DFT results

silicon disulfide (SiS<sub>2</sub>), ultrathin sheet by DFT (PBE) → formation energy from the elements -0.67 eV atom⁻¹
CuSrP (P6<sub>3</sub>/mmc, hexagonal), Pb<sub>Cu</sub> defect, 1 of 8 replaced by TPSS → DOS near E<sub>F</sub> (about ±0.4 eV) 0.207 states/eV per atom
niobium(IV) carbide (NbC) (F-43m, cubic) by DFT (PBE) → average volume per atom 14.1 Å3/atom; vs observed: NbC (Fm-3m): volume = 11.16 Å³/atom (diffraction)
TiGeSi (100) surface (Fdd2, orthorhombic), 4.9 Å slab by DFT (PBE) → nearest-neighbor distance averaged over all atoms 2.378 Å, film thickness (nucleus to nucleus) 3.297 Å, separation of the closest pair of atoms 2.310 Å
HfZrN2 (P-3m1), neutral N interstitial, 32-atom cell, from the pure elements by LAK (remark: doubtful: it includes the strain energy of another functional's geometry) → formation enthalpy 3.63 eV
Hf2TiCN2 (P3m1), Se substituting for C, 1 in 4 by PET-OMat-S (machine-learned potential) → substitution energy E<sub>sub</sub> 2.28 eV
Mg2GeSnN4 (Pc) by PET-OMAD-S (machine-learned potential) → bulk modulus B 137 GPa
PtAlMo<sub>6</sub> (Pm-3, cubic) by EAM (force field) → bulk modulus B 231 GPa
Ba2SrHfTi2O9 (Cmmm, no. 65) by mBJ → computed energy band gap 3.09 eV
ScLuLa<sub>2</sub>O<sub>6</sub> (P3m1, trigonal) by DFT (PBE) → formation energy from the elements -3.34 eV atom⁻¹
PtCuAl4 (I422), Si substituting for Al, 1 in 16 by DFT (PBE) (remark: doubtful: it includes the strain energy of another functional's geometry) → substitution energy E<sub>sub</sub> 0.43 eV
rutile titania (100) surface (P4<sub>2</sub>/mnm, tetragonal), 11.5 Å slab by DFT (r2SCAN) → VBM depth below vacuum 8.03 eV; vs observed: TiO2 (P42/mnm): ionisation energy = 7.36 eV (single crystal, (001) face, photoelectron spectroscopy)
alpha-Sn (Fd-3m), neutral Sn interstitial, 32-atom cell by DFT (r2SCAN) → maximum atomic displacement in the host lattice 1.793 Å
Ti (Fm-3m) by DFT (r2SCAN) → average volume per atom 17.3 Å3/atom; vs observed: Ti (P63/mmc): volume = 17.66 Å³/atom (diffraction)
ordered CdSe<sub>0.25</sub>Te<sub>0.75</sub> (P3m1, trigonal), Sb<sub>Te</sub> defect (site 2 of 3), doped with 8.33% antimony by WC (remark: doubtful: the moment doesn't fit the electron count, so bands are partly filled on this k-mesh) → net spin magnetic moment per cell 0.555 μ_B, largest atomic spin magnetic moment 0.208 μ_B
titanium arsenide (TiAs) (P6<sub>3</sub>/mmc, hexagonal), (11-20)-oriented surface, 7.3 Å slab by DFT (PBE) → workfunction 4.38 eV
ordered Al<sub>0.75</sub>Ga<sub>0.25</sub>H<sub>3</sub> (R-3m, rhombohedral) by DFT (r2SCAN) → average volume per atom 11.5 Å3/atom
WThB<sub>4</sub> (Cmmm, orthorhombic), Ta<sub>W</sub> defect, 1 of 4 replaced by r2SCAN+rVV10 (remark: doubtful: it includes the strain energy of another functional's geometry) → substitution energy E<sub>sub</sub> -0.81 eV
Co<sub>3</sub>Ti<sub>3</sub>Ge<sub>2</sub>Si (P3, trigonal), Ga<sub>Ge</sub> defect (next to 6 Co and 3 Ti), 1 of 6 replaced by DFT (r2SCAN) → a-axis length 6.046 Å, c-axis length 3.768 Å, ⟨d⟩ from the doped site to its 9 NNs 2.493 Å, atomic volume change ΔΩ/Ω<sub>0</sub> 0.146 %
indium monotelluride (InTe) (P-6m2, hexagonal), ultrathin sheet, layer count 2 by HSE06@PBE → CBM depth below vacuum 3.79 eV
L11 PtPd (R-3m, rhombohedral), Zn<sub>Pd</sub> defect, 1 of 16 replaced by DFT (LDA) (remark: doubtful) → substitution energy E<sub>sub</sub> -1.44 eV
B20 ruthenium monosilicide, Ga<sub>Si</sub> defect, 1 of 16 replaced by DFT (LDA) (remark: doubtful: it includes the strain energy of another functional's geometry) → substitution energy E<sub>sub</sub> 0.74 eV
WTa<sub>2</sub>S<sub>6</sub>, ultrathin sheet by DFT (PBEsol) → DOS near E<sub>F</sub> (about ±0.4 eV) 0.497 states/eV per atom
NiB (Cmcm), (100) surface, 5.8 Å film by DFT (PBE) → DOS near E<sub>F</sub> (about ±0.2 eV) 0.415 states/eV per atom
lithium metaaluminate (LiAlO<sub>2</sub>) (P4<sub>1</sub>2<sub>1</sub>2, tetragonal), (001)-oriented surface, 7.9 Å slab by PW91 → computed min. direct gap 3.755 eV
NaCl-type tin monotelluride (110) surface, 11.3 Å slab by MACE-MPA-0 (machine-learned potential) → specific surface energy 0.29 J m⁻²
Mo2Re (Fmmm) by DFT (r2SCAN) → DOS near E<sub>F</sub> (about ±0.2 eV) 0.811 states/eV per atom, avg. Fermi velocity v<sub>F</sub> 6.910 10⁵ m/s
CuSe2 (Pa-3), S substituting for Se, 6.25% S by DFT (PBE) → DOS near E<sub>F</sub> (about ±0.4 eV) 0.574 states/eV per atom
ordered Hf<sub>0.25</sub>Ti<sub>0.75</sub>, (0001) thin film, thickness ≈ 9 Å by DFT (r2SCAN) → DOS near E<sub>F</sub> (about ±0.2 eV) 1.435 states/eV per atom
rhodium silicide (RhSi) (P2<sub>1</sub>/c, monoclinic), (001)-oriented surface, 5.1 Å slab by MS2 (remark: doubtful: it includes the strain energy of another functional's geometry) → specific surface energy 1.68 J m⁻²
Lu2Pd2In (P4/mbm), (100) surface, 3.8 Å film by optB86b-vdW → computed energy band gap 0.00 eV
alpha-quartz silicon dioxide (10-10) surface (P3<sub>2</sub>21, trigonal), 11.4 Å slab by LAK (remark: doubtful: the cell's symmetry or starting geometry may have kept it from a lower structure) → VBM depth below vacuum 7.73 eV; vs observed: SiO2 (amorphous): ionisation energy = 9.4 eV